When a neutral Se-on-Sb antisite defect (Se_Sb) in SbSeCl in P21/m, monoclinic (vs. pure elements, 24 atoms/cell) is calculated with MACE-MPA-0+D3(BJ) (machine-learned potential), the defect formation energy is 1.5 eV. We ran TASK on AlRbS2 in C2/c, monoclinic and found that its hole effective mass mh* harmonically averaged over directions is 1.966 mₑ and its median photon energy of the optical transitions is 9.403 eV. When a neutral vacant Au site (Va_Au) in Au2ScMg in P63/mmc, hexagonal (vs. pure elements, 32 atoms/cell) is calculated with PET-OMAD-S (machine-learned potential), the defect formation energy is 1.8 eV. We ran GGA-PBEsol on a neutral Al-on-As antisite defect (Al_As) (site 4 of 4) in ordered Ga0.25Al0.75As in P3m1, trigonal (32 atoms per supercell) (remark: doubtful) and found that its total magnetic moment per cell is 0.098 Bohr magnetons. When HfBaSe3 in Cmcm, orthorhombic is calculated with r2SCAN+SOC (remark: doubtful: it includes the strain energy of another functional's geometry), the ΔHf is -1.8 eV per atom. When the (1 1 0) RuMn4Hf5 surface in P4/mmm, tetragonal (6.7 Å slab) is calculated with r²SCAN, the average nearest-neighbor distance is 2.744 Å, the slab thickness between the outermost nuclei is 4.620 Å and the minimum distance between any two atoms is 2.663 Å. We ran HSE on Ge2Si5C in P3m1, trigonal and found that its average DOS within approximately ±0.4 eV of the Fermi level is 0.039 states/eV per atom. We ran r²SCAN on the (110) surface of LaPt in Fm-3m (16.8 Å film) and found that its average DOS within approximately ±0.2 eV of the Fermi level is 0.588 states/eV per atom. When Sc4N2O3 in C2/m is calculated with MACE-MPA-0+D3(BJ) (machine-learned potential), the V/N is 12 Å3/atom. When TiSi3C4 in Cm, monoclinic is calculated with GGA-PBEsol, the B0 is 203 GPa. We ran WC on the (0 0 1) InHg2CsSe4 surface in I222, orthorhombic (13.8 Å slab) and found that its E_vac − E_VBM is 5.6 eV. Measurements on ZnSrO2 (Pnma) find a band gap of 3.95 eV (nanostructure, optical absorption edge). We ran DD-RSH-CAM on a neutral vacant Sr site (Va_Sr) in ZnSrO2 in P3121, trigonal (36 atoms per supercell) and found that its calculated largest gap near EF is 2.844 eV, its calculated energy of the lowest unoccupied state relative to the highest occupied state is 1.828 eV, its total magnetic moment per cell is 2 Bohr magnetons and its largest local spin magnetic moment μ_spin is 0.713 Bohr magnetons. When VTi7Si8 in Pmmm, orthorhombic is calculated with r2SCAN+SOC, the average DOS within approximately ±0.4 eV of the Fermi level is 0.569 states/eV per atom. When a Zr dopant on a Ta site (Zr_Ta) in WTaN in P4/nmm, tetragonal (sublattice concentration 1/8) is calculated with r²SCAN, the average DOS within approximately ±0.4 eV of the Fermi level is 0.251 states/eV per atom. When the (1 1 0) AlNiPdRh surface in F-43m, cubic (6.3 Å slab) is calculated with HSE, the average DOS within approximately ±0.2 eV of the Fermi level is 0.198 states/eV per atom, the spin polarization around the Fermi energy is 13.89 % and the largest local spin magnetic moment μ_spin is 1.349 Bohr magnetons. When a neutral N interstitial in Ti3TaAl2N2 in P3m1 (32-atom cell) is calculated with SCAN+rVV10, the average DOS within approximately ±0.4 eV of the Fermi level is 0.397 states/eV per atom. When a (110) film of InZnLaCa (with a thickness of about 8 Å) is calculated with GGA-PBEsol, the average DOS within approximately ±0.2 eV of the Fermi level is 0.631 states/eV per atom. When the (100) surface of In3BiTe4 in I4/mmm (15.6 Å film) is calculated with HISS (remark: doubtful: it includes the strain energy of another functional's geometry), the surface formation energy is 0.2 J/m². When monoclinic NbAlO4 is calculated with SevenNet-0+D3(BJ) (machine-learned potential), the ΔHf is -2.8 eV per atom. When a neutral vacant Si site (Va_Si) in Mg2K2Si2O7 in P-31m, trigonal (vs. pure elements, 39 atoms/cell) is calculated with HSE (remark: doubtful: it includes the strain energy of another functional's geometry), the defect formation energy is 15.1 eV. We ran MS0 on the (1 0 0) LaBaS2F surface in P4/nmm, tetragonal (8.3 Å slab) and found that its E_vac − E_VBM is 5.2 eV. We ran SCAN+rVV10 on a Pb dopant on a Nb site (Pb_Nb) in lithium niobite (NbLiO2) (sublattice concentration 1/8) (remark: doubtful: it includes the strain energy of another functional's geometry) and found that its substitution energy E_sub is 8.1 eV. When the (1 0 0) CuIr8 surface in I4/mmm, tetragonal (12.1 Å slab) is calculated with BEEF-vdW, the E_vac − EF is 5.1 eV. When the (101) surface of MgIn2Po4 in I-42m (17.1 Å film) is calculated with GGA-PBEsol, the electron affinity (EA) is 4.4 eV. When a neutral native Pd interstitial (Pd_i) in Ga4Pd3IrLa2 in P-4m2, tetragonal (vs. pure elements, 30 atoms/cell) is calculated with GGA-PBEsol, the defect formation energy is 0.6 eV. When a neutral Kr interstitial in NaGeP in P3m1 (72-atom cell) is calculated with r²SCAN, the maximum atomic displacement in the host lattice is 1.618 Å. When an Ag dopant on a Cu site (Ag_Cu) in CuRh3Y2 in R-3m, rhombohedral (sublattice concentration 1/4) is calculated with optPBE-vdW, the average DOS within approximately ±0.4 eV of the Fermi level is 0.757 states/eV per atom. When a (110) film of NbTi2Sb (thickness t ≈ 10 Å (ordered-cell indices)) is calculated with GGA-PBEsol, the lattice parameter a is 4.875 Å, the b-axis lattice constant is 5.919 Å, the average nearest-neighbor distance is 2.740 Å and the distance between the outermost atomic planes is 8.036 Å. We ran EAM (force field) on Cu2Ag2Al3 in P1 and found that its Hill shear modulus is 37.54 GPa, its Young's modulus (Voigt–Reuss–Hill average) is 102.2 GPa, its frequency of the highest optical mode at Γ in the computed cell is 278.3 cm⁻¹, its ΔE_mix vs. R3 Ag4Al3 and R3 Cu4Al3 is 7.176 meV/atom, its Hill-averaged Poisson ratio is 0.361 and its longitudinal sound speed in the polycrystalline material is 5.167 km s⁻¹. We ran r2SCAN+rVV10 on the (0001) Ni3Co2 surface in R-3m, rhombohedral (10.0 Å slab) and found that its calculated band-gap energy is 0.0 eV. When the (1 0 1) In2Co surface in I4/mcm, tetragonal (6.3 Å slab) is calculated with PBEsol+SOC (remark: doubtful: the cells may differ in a second way, such as a distortion that only some of them made, so their differences needn't come from the stated change), the largest local spin magnetic moment μ_spin is 0.829 Bohr magnetons. We ran HSE12s on In3As2Sb in P-3m1 and found that its average DOS within approximately ±0.4 eV of the Fermi level is 0.414 states/eV per atom.